Task: estimate the HISS result for Zr incorporated on the Ti sublattice in Ti2InS [R-3m] (site fraction 1/14).
Answer: DOS near EF (about ±0.4 eV) 0.552 states/eV per atom

Q: What does r2SCAN+SOC give for the (001) surface of V11Ru [Immm] (12.5 Å film)?
A: The DOS near EF (about ±0.2 eV) is 1.259 states/eV per atom.

Q: What does HSE give for the (001) surface of UB12 [Fm-3m] (11.1 Å film)?
A: The calculated bandgap energy is 0.00 eV.
When bulk UB12 (Fm-3m) is measured, the band gap is 0 eV (a metal, no gap).

Task: estimate the HSE result for In2GaSb3(110) surface [C2/m] (thickness t = 8.6 Å).
Answer: calculated bandgap energy 0.00 eV

Q: What does r²SCAN give for Sr2Ga2Al(010) surface [C2/m] (thickness t = 6.9 Å)?
A: The calculated bandgap energy is 0.00 eV.

Task: estimate the r2SCAN+SOC result for As substituting for S in PtRh2S4 [I41/amd] (1 in 16) (remark: doubtful: it includes the strain energy of another functional's geometry).
Answer: substitution energy 0.48 eV

Task: estimate the GGA-PBEsol result for Zn incorporated on the Al sublattice in ScW2Al4 [I4/mmm] (site fraction 1/16).
Answer: substitution energy 0.37 eV

Q: What does r2SCAN+D3(BJ) give for a neutral N-on-P antisite in In3N2P [Cc] (relative to the pure elements, supercell of 36 atoms)?
A: The E_form is 0.52 eV.